Formula & Symmetry & Case & expt. & Method & Remark & Result \\
\hline
MoN2Ta & P3 & neutral Ta-site vacancy (V(Ta)) (6-fold site), 36 atoms per supercell & - & r2SCAN & - & D(E) averaged from about 0.4 eV below to about 0.4 eV above EF 0.359 states/eV per atom \\
As2CaCo2 & - & (101) thin film, thickness t ≈ 7 Å (ordered-cell indices) & - & PBEsol & - & lattice constant a 3.961 Å; b-axis lattice constant 10.85 Å; mean NN distance 2.373 Å; distance between the outermost atomic planes 6.468 Å \\
Ga2InN3 & P3m1 & Pb-for-In substitution (Pb(In)) (site 1 of 2), 1 of 6 replaced & - & LDA & - & lattice constant a 3.263 Å; length of lattice vector c 16.23 Å; average nearest-neighbor distance at the 4-coordinate dopant site 2.162 Å; relative change in mean atomic volume 1.028 % \\
Al4CuRu(11-20) & R-3m & thickness t = 8.2 Å & - & PBE & doubtful: it includes the strain energy of another functional's geometry & surface formation energy 1.34 J m⁻² \\
GeSeSn2Te2 & P3m1 & - & - & HSEsol & - & calculated min. direct gap 0.583 eV \\
Ba2HfO6Zr & P4/mmm & neutral O-site vacancy (V(O)) (next to 2 Zr), 30-atom simulation cell, with respect to the elemental phases & - & rev-vdW-DF2 & doubtful: it includes the strain energy of another functional's geometry & energy of formation 6.97 eV \\
IrO4W & P21/c & - & - & PBEsol & - & heat of formation -1.41 eV atom⁻¹ \\
Al2GaP3(11-20) & P3m1 & thickness t = 3.9 Å & - & revPBE & - & calculated min. direct gap 2.348 eV \\
Bi2NiPd & P-3m1 & - & - & MACE-MPA-0 (machine-learned potential) & - & bulk modulus K 80 GPa \\
c-boron nitride(110) & - & thickness t = 12.8 Å & - & PBE & - & surface formation energy 2.78 J m⁻² \\
GeSi2C2Sn & Cm & - & - & PET-OMAD-S (machine-learned potential) & - & heat of formation 0.29 eV atom⁻¹ \\
GaLi2 & Cmcm & neutral Li-site vacancy (V(Li)) (8-fold site), gallium-rich, 36 atoms/cell & - & PET-OMat-S (machine-learned potential) & - & energy of formation 0.19 eV \\
PtTe & R-3m & neutral O at an interstitial site (O(i)), 28 atoms per supercell & - & rev-vdW-DF2 & - & D(E) averaged from about 0.4 eV below to about 0.4 eV above EF 0.447 states/eV per atom \\
α-quartz silica(0001) & P3121 & thickness t = 7.4 Å & bulk SiO2 (P42/mnm): optical gap = 8.75 eV (single crystal, 290 K, optical absorption threshold) & HSE03 & - & calculated min. direct gap 4.882 eV \\
CGe3 & R3m & - & - & PET-OMat-S (machine-learned potential) & without LO-TO splitting & highest phonon wavenumber at q = 0 (without LO–TO splitting) 595 cm⁻¹ \\
SSeW & P-3m1 & 2D sheet, 1-layer & - & HSE06@PBE & doubtful & ionization potential 5.27 eV \\
N2ScTi & P3m1 & - & - & revPBE & - & D(E) averaged from about 0.4 eV below to about 0.4 eV above EF 0.274 states/eV per atom \\
B2NP & Cm & neutral B vacancy (site 6 of 6), 24-atom cell, from the pure elements & - & PET-OMat-S (machine-learned potential) & - & energy of formation 2.64 eV \\
PtSSe3V & Pm & - & - & LDA & - & calculated band gap 0.00 eV \\
ZrNF (zirconium nitride fluoride) & F-43m & (110)-oriented surface, thickness t = 7.3 Å & - & HSE06 & - & ionization potential 5.96 eV \\
AlCu3 & Pmmn & - & - & r2SCAN & - & D(E) averaged from about 0.4 eV below to about 0.4 eV above EF 0.297 states/eV per atom \\
VCl3 (vanadium(III) chloride) & R-3 & 2D sheet, 1-layer & - & LDA & - & D(E) averaged from about 0.2 eV below to about 0.2 eV above EF 0.993 states/eV per atom; spin polarization ratio near the Fermi energy 100 %; maximum local spin moment 1.807 Bohr magnetons \\
AsLiRh2(110) & Fm-3m & thickness t = 4.1 Å & - & r²SCAN+rVV10 & - & work function Φ 4.21 eV \\
Br6GeZn & R3 & 2D sheet, 1-layer & - & PBEsol+D3 & - & heat of formation -0.82 eV atom⁻¹ \\